Calculated properties

orthorhombic CrB, +1.2% [100]/[010] shear strain / DFT (PBEsol) / lowest optical phonon at the zone centre (negative if imaginary): 285.4 cm⁻¹
ZrTe (P4/nmm, tetragonal), +1.2% equibiaxial strain in (001) / HSE06+D3(BJ) / calculated band gap: 0.0 eV
W2RuNi (Pmm2, orthorhombic), +1% axial strain in the [001] direction / r2SCAN meta-GGA / longest distance from W to its first shell of neighbours: 2.804 Å / mean transverse strain: -0.299 %
zinc-blende CdS (F-43m, cubic), +1.5% uniaxial deformation along [111], cell otherwise fixed / Stillinger-Weber (force field) / energy relative to the unstrained cell: 2.119 meV/atom / uniaxial stress, positive in tension: 1.807 GPa
K4H2O2BrCl (Pm, monoclinic) / EV93 (remark: doubtful) / hole mass (harmonic mean over directions): 5.011 m_e
Ni2AgSn (P63/mmc) / DFT (PBEsol) / density of states within about 0.2 eV of the Fermi level: 0.640 states/eV per atom / shear modulus (Hill average): 44.10 GPa / Young's modulus (Hill average): 119.9 GPa / elastic constant C11: 222.2 GPa / elastic constant C12: 143.7 GPa / elastic constant C13: 78.72 GPa
SrMgScPt2 (I-4m2, tetragonal), with the lattice vectors of SrMgTiPt2 / BLYP / density of states within about 0.2 eV of the Fermi level: 0.466 states/eV per atom
Sr2PdTeO6 (C2/m) / DFT-LDA / electron effective mass: 2.82 m_e
SrCaMg4Zn2Sn2 (Amm2) / r2SCAN meta-GGA / density: 3.925 g/cm³ / mean distance to the nearest neighbour: 2.860 Å / lattice constant a: 6.396 Å / lattice constant b: 6.385 Å / lattice constant c: 12.29 Å / mean distance from the Zn site to its 5 nearest neighbours: 2.775 Å
Cu4SnGeS6 (Cm, monoclinic) / N12 / volume: 19 Å³/atom
ZrVO4 (Pc, monoclinic) / r2SCAN meta-GGA / mean distance from Zr to its 7 nearest neighbours: 2.151 Å
SrSe (P6_3/mmc, hexagonal) / DFT-LDA / elastic constant C33: 106.8 GPa / elastic constant C44: 32.61 GPa / Poisson's ratio (Hill average): 0.256 / longitudinal speed of sound in a polycrystal: 4.281 km/s / transverse speed of sound in a polycrystal: 2.452 km/s / elastic Debye temperature: 263.1 K
Ca2HfZrSbP3 (Pm, monoclinic), +0.5% equibiaxial strain in (001) / DFT (PBEsol) / volume: 22 Å³/atom
Zn2LaPtGa (I4mm, tetragonal) / AM05 / density of states within about 0.2 eV of the Fermi level: 0.621 states/eV per atom
ZrWS2Te2 (P3m1), at 6 GPa / HSE06 hybrid DFT / calculated band gap: 0.0 eV
CdSn3Se4 (P4/mmm, tetragonal), +3% [100]/[001] shear strain / PET-OMat-S (machine-learned potential) (remark: without LO-TO splitting) / highest zone-center phonon: 140 cm-1
CaLaN4 (C2) / SCAN+rVV10 / calculated band gap: 0.0 eV
ScZr2PdCu2Al3 (Amm2, orthorhombic) / r2SCAN meta-GGA / formation energy: -0.6 eV/atom
MgCd4Se2Te3 (R3m, rhombohedral), at 6 GPa / HSE06 hybrid DFT / calculated band gap: 1.4 eV
orthorhombic Cu2GeSe3 / rev-vdW-DF2 / density of states within about 0.2 eV of the Fermi level: 0.196 states/eV per atom
L12 Pd3Sn / HISS / lowest optical phonon at the zone centre (negative if imaginary): 101.6 cm⁻¹
WNbMo4 (P-3m1, trigonal) / HSEsol / volume: 16 Å³/atom
TiNBr (R-3m, rhombohedral), -3% axial strain in the [11-20] direction / r2SCAN+D3(BJ) / volume: 16 Å³/atom [expt.: unstrained TiNBr (Pmmn): volume 18.26 Å³/atom (diffraction)]
CaAg5 (F-43m, cubic) / HSE06 hybrid DFT / density of states within about 0.4 eV of the Fermi level: 0.346 states/eV per atom / highest zone-centre vibration of the computed cell: 223.2 cm⁻¹
Pt2Ni3 (R-3m, rhombohedral) / MACE-MPA-0 (machine-learned potential) (remark: without LO-TO splitting) / highest zone-center phonon: 265 cm-1
InGaN2 (P-4m2, tetragonal), at 20 GPa / PET-OMat-S (machine-learned potential) / volume: 12 Å³/atom
Lu6CoO12 (R-3, rhombohedral) / DFT (PBEsol) / bulk modulus: 168 GPa
Ba2AlGeP (P21/m) / r2SCAN meta-GGA / mean distance from the Ba site to its first shell of neighbours: 3.399 Å
Rh2Cu3Al3 (P-62m, hexagonal) / SevenNet-l3i5 (machine-learned potential) / elastic constant C44: 51.51 GPa / Poisson's ratio (Hill average): 0.373 / longitudinal speed of sound in a polycrystal: 5.112 km/s / transverse speed of sound in a polycrystal: 2.298 km/s / elastic Debye temperature: 319.6 K
Ba3S2Se (P-3m1) / DFT (PBEsol) / lowest optical phonon at the zone centre (negative if imaginary): 62.83 cm⁻¹ / mean electronic relative permittivity: 5.178 / mean linear thermal expansion coefficient at 300 K: 12.88 10⁻⁶/K / thermal expansion coefficient across the c axis at 300 K: 12.95 10⁻⁶/K / thermal expansion coefficient along the c axis at 300 K: 12.73 10⁻⁶/K / mean Grüneisen parameter at 300 K: 1.400
ZnO (F-43m), -0.8% uniaxial strain along [110] / DFT-LDA / volume: 11 Å³/atom [expt.: unstrained ZnO (P63mc): volume 11.90 Å³/atom (293 K, diffraction)]
LuCuOS (R-3m) / DD-RSH-CAM / calculated band gap: 3.3 eV